{"formula": "SrPb", "sg": "Cmcm", "case": "on the lattice of SrSn", "xc": "LDA", "remark": "doubtful", "mean Fermi speed [10⁵ m/s]": 4.187}
{"formula": "Pd (palladium)", "case": "-3% (001) biaxial strain", "measured": "unstrained Pd (Fm-3m): plasma energy = 6.5 eV (crystalline, Drude fit), plasma energy = 5.67 eV (from infrared Drude fit, optical)", "xc": "PBEsol", "DOS near E_F (about ±0.2 eV) [states/eV per atom]": 2.014, "mean Fermi speed [10⁵ m/s]": 3.114, "polarization-averaged intraband plasma energy [eV]": 7.694, "in-plane Drude plasma frequency [eV]": 7.786, "unscreened plasma frequency along c [eV]": 7.505, "⟨ρλ⟩ (orientational average) [10⁻¹⁶ Ω m²]": 3.922}
{"formula": "TiAgIr2", "sg": "P4/mmm, no. 123", "case": "lattice fixed to that of TiAgAl2", "xc": "LDA", "DOS near E_F (about ±0.2 eV) [states/eV per atom]": 0.838, "mean Fermi speed [10⁵ m/s]": 2.962}
{"formula": "ordered In0.75Ga0.25Sb", "sg": "P-43m, no. 215", "xc": "PBEsol", "bulk modulus B_0 [GPa]": 45}
{"formula": "TiMoN", "sg": "R3m, no. 160", "xc": "PBEsol", "elastic stiffness c13 [GPa]": 173.9, "elastic stiffness c33 [GPa]": 436.7, "elastic stiffness c44 [GPa]": 17.69, "polarization-averaged intraband plasma energy [eV]": 4.269, "in-plane Drude plasma frequency [eV]": 4.334, "unscreened plasma frequency along c [eV]": 4.135}
{"formula": "ordered Ta0.5Nb0.5Co3", "sg": "P-6m2, no. 187", "xc": "PBE", "mean atomic volume [Å³/atom]": 12}
{"formula": "B2 RuAl", "sg": "Pm-3m", "case": "+0.8% uniaxial strain along [110]", "measured": "unstrained RuAl (Pm-3m): resistivity = 14.3 μΩ cm (polycrystal, 300 K, van der Pauw)", "xc": "PBEsol", "ρ(300 K) [micro-ohm cm]": 7}
{"formula": "GaSb (gallium antimonide)", "case": "external pressure of 3 GPa", "measured": "GaSb (zincblende, F-43m) at ambient pressure: band gap = 0.7 eV (300 K)", "xc": "PBEsol", "theoretical lowest direct bandgap [eV]": 0.383}
{"formula": "CsHgF3", "sg": "Pm-3m", "case": "on the lattice of CsCdF3", "xc": "LDA+SOC", "remark": "doubtful", "hole effective mass m_h* harmonically averaged over directions [m_e]": 0.687}
{"formula": "FeAg", "sg": "P4/mmm", "xc": "rSCAN", "DOS near E_F (about ±0.4 eV) [states/eV per atom]": 0.619, "spin polarisation near the Fermi level [%]": -59.99, "largest atomic spin magnetic moment [Bohr magnetons]": 3.212}
{"formula": "NbTaW2", "sg": "P4/mmm", "xc": "PET-OMat-S (machine-learned potential)", "lowest ω_opt(Γ) (< 0 if imaginary) [1/cm]": 130.8}
{"formula": "wurtzite silicon carbide", "measured": "band gap = 3.2 eV (2H)", "xc": "PBE0", "theoretical energy gap [eV]": 4.0}